Simulation summary

crystal; symmetry; case; functional; calculated band gap [eV]; experiment
K2O7Si2Sr2; P-3; -; HSE06@PBE; 4.74; -
MgTe; P63mc; ε_[11-20] = +1%, uniaxial; GGA-PBE; 2.46; unstrained MgTe (F-43m): band gap = 3.6 eV
O3SnSr; Imma; -1.5% (001) biaxial strain; HSE06@PBE; 3.61; unstrained O3SnSr (Pnma): band gap = 4.1 eV
B2Ir3Mn2Pt3; P4mm; -; GGA-PBEsol; 0.00; -
MgO2Zn; P3m1; constrained to the CdZnO2 lattice; rev-vdW-DF2; 1.23; MgO2Zn (alloy, P63mc): band gap = 4.5 eV (film)
Ca2HfTeO6; C2/m; -; GGA-PBEsol; 2.19; -
P4S3Se3; Cm; -; PBE+D3(BJ); 0.00; -
LiNbS2; P-6m2; -1% (0001) biaxial strain; GGA-PBE; 0.00; -
TiGeSiO6; P2; -3.6% uniaxial strain along [001]; PBE0; 6.76; -
cubic InP; F-43m; -; PBE0; 1.90; band gap = 1.34 eV (298 K)
Ca4I5P; I4/mmm; -; LDA; 1.87; -
CdI2; -; 2D slab, biaxially strained in plane by +2%; GGA-PBE; 2.55; -
Ga3O12Sc3W; R3; constrained to the In3Ga3WO12 lattice; HSE; 4.60; -
CdH4MgO4; -; 2D slab, biaxially strained in plane by +1%; GGA-PBEsol; 2.54; -
GeO8Si2Sn; Pm; -1% (001) biaxial strain; HSE06@PBE; 4.34; -
C2GeSi; P63mc; constrained to the TiSiC2 lattice; GW (G₀W₀@PBEsol); 2.62; -
FO2Ta; P4/mmm; -; GGA-PBEsol; 1.47; FO2Ta (Pm-3m): optical gap = 4.1 eV (powder, diffuse reflectance)
O4SiSn; R-3m; constrained to the GeSiO4 lattice; GGA-PBE; 4.08; -
Si2V; Cmcm; constrained to the TiSi2 lattice; GGA-PBE; 0.00; unstrained Si2V (P6222): band gap = 0 eV (a metal, no gap)
Ge2HfTiO6; I4mm; -; HSE03; 2.31; -
Hf2Se8TaZr; -; 2D slab, in-plane uniaxial ε = -0.5%, ⊥ shortest lattice translation; GGA-PBEsol; 0.00; -
OSn; Pmn21; +1% (010) biaxial strain; HSE06@PBE; 2.00; unstrained OSn (P4/nmm): band gap = 0.7 eV
C4GeSi3; P3m1; -; HSE06@PBE; 2.03; -
Ge13Si; R3m; -3% (10-10) biaxial strain; GFN1-xTB (tight binding); 0.00; -